{"formula": "tetragonal PtHg2", "sg": "P4/mmm, No. 123", "xc": "vdW-DF2", "E_form [eV per atom]": 0.17, "measured": "formation enthalpy -44.4 kJ/mol, or -0.1534 eV/atom (quoted)"}
{"formula": "zincblende GaN", "sg": "F-43m, No. 216", "xc": "PBE0", "highest zone-center phonon frequency with LO-TO splitting [cm^-1]": 751, "longitudinal optical phonon frequency at the Γ point [cm^-1]": 751, "measured": "zone-centre LO phonon 740 cm⁻¹ (cubic, Raman scattering)"}
{"formula": "C14 YOs2", "sg": "P63/mmc", "xc": "BLYP", "unit-cell parameter a [Å]": 5.374, "c lattice constant [Å]": 9.049, "measured": "a = 5.303, c = 8.786 Å (MgZn2 type)"}
{"formula": "Ga2Sn2S5", "sg": "Pna21", "xc": "HSEsol", "E_form [eV per atom]": -0.66}
{"formula": "monoclinic GaBr3", "sg": "P21/c, No. 14", "xc": "r²SCAN", "cohesive energy E_coh [eV per atom]": 2.65, "measured": "GaBr3 (phase not stated): cohesive energy 2.64 eV per atom (heats of formation)"}
{"formula": "fayalite (Fe2SiO4)", "xc": "r2SCAN+rVV10", "effective isotropic shear modulus μ [GPa]": 49.1, "isotropic Young's modulus [GPa]": 132, "Poisson coefficient ν in the isotropic approximation": 0.348, "elastic stiffness coefficient c11 [GPa]": 168, "elastic stiffness coefficient c12 [GPa]": 98.5, "elastic stiffness coefficient c13 [GPa]": 114, "measured": "shear modulus 50.7 GPa (fayalite (olivine), single crystal, 298 K, isotropic average from single-crystal moduli, resonance), Young's modulus 141 GPa (296 K, from the bulk modulus and Poisson's ratio measured by Chung), Poisson's ratio 0.336 (300 K, isotropic aggregate average, from elastic constants)"}
{"formula": "rutile MgF2", "sg": "P42/mnm, No. 136", "xc": "r2SCAN+D3", "E_form [eV per atom]": -3.86, "measured": "formation enthalpy -1124 kJ/mol (rutile)"}
{"formula": "Heusler Rh2MnGe", "xc": "rev-vdW-DF2", "spin moment at the Rh site [μ_B]": 0.00, "spin moment at the Mn site [μ_B]": 3.49}
{"formula": "orthorhombic Ba2SmInSe5", "sg": "Cmc21, No. 36", "case": "at the r2SCAN+rVV10 geometry", "xc": "G0W0@r2SCAN", "remark": "4f levels left out", "theoretical smallest direct gap [eV]": 2.43}
{"formula": "tetragonal FeTe", "xc": "rVV10", "cell volume per atom [A^3/atom]": 23.3, "measured": "FeTe (P63/mmc): volume 17.67 Å³/atom (diffraction)"}
{"formula": "manganosite (MnO)", "xc": "r2SCAN+D4", "zone-centre transverse optical phonon frequency [cm^-1]": 239, "measured": "zone-centre TO phonon 270 cm⁻¹ (reflectance)"}
{"formula": "trigonal MnI2", "sg": "P-3m1, No. 164", "xc": "LAK", "unit-cell parameter a [Å]": 4.230, "c lattice constant [Å]": 7.000, "measured": "a = 4.16, c = 6.82 Å (CdI2 type)"}
{"formula": "helvine (Be3Mn4Si3O12S)", "xc": "r2SCANh", "unit-cell parameter a [Å]": 8.256, "measured": "a = 8.291 Å (helvine)"}
{"formula": "chalcopyrite AgGaSe2", "sg": "I-42d, No. 122", "case": "at the r2SCAN geometry", "xc": "LC-ωPBE", "theoretical energy band gap [eV]": 5.91, "measured": "band gap 1.8 eV"}
{"formula": "cubic TmPt3", "sg": "Pm-3m, No. 221", "xc": "revPBE+D3", "E_form [eV per atom]": -1.07, "measured": "formation enthalpy -364.4 kJ/mol (powder, direct synthesis calorimetry)"}
{"formula": "La4FeSb2S10", "sg": "Pbcm", "xc": "r2SCAN+rVV10", "cohesive energy E_coh [eV per atom]": 5.10}
{"formula": "cattierite (CoS2)", "case": "at the r2SCAN geometry", "xc": "RPA", "remark": "from ferromagnetic hcp Co", "E_form [eV per atom]": -0.40, "measured": "formation enthalpy -153.1 kJ/mol (298 K)"}
{"formula": "monoclinic K4Ge(P2S6)2", "sg": "C2/c, No. 15", "xc": "MS2", "theoretical smallest direct gap [eV]": 2.69}
{"formula": "ZrSeS", "sg": "P3m1", "xc": "optB86b-vdW", "unit-cell parameter a [Å]": 3.709, "c lattice constant [Å]": 5.999}
{"formula": "chalcopyrite ZnSnAs2", "sg": "I-42d, No. 122", "case": "at the r2SCAN+rVV10 geometry", "xc": "HSE06 with spin-orbit coupling", "theoretical energy band gap [eV]": 0.64, "measured": "band gap 0.7 eV"}
{"formula": "orthorhombic LaInO3", "sg": "Pnma, No. 62", "xc": "PBE0", "theoretical energy band gap [eV]": 5.06}
{"formula": "spinel Sn3N4", "sg": "Fd-3m", "xc": "PBE+D3", "unit-cell parameter a [Å]": 9.074, "measured": "a = 9.037 Å (powder, neutron diffraction)"}
{"formula": "cubic CoSe2", "xc": "vdW-DF3-opt2", "unit-cell parameter a [Å]": 5.790, "measured": "a = 5.859 Å"}
{"formula": "Li2GeO3", "sg": "Cmc21", "xc": "HSEsol", "high-frequency dielectric constant ε∞": 2.79}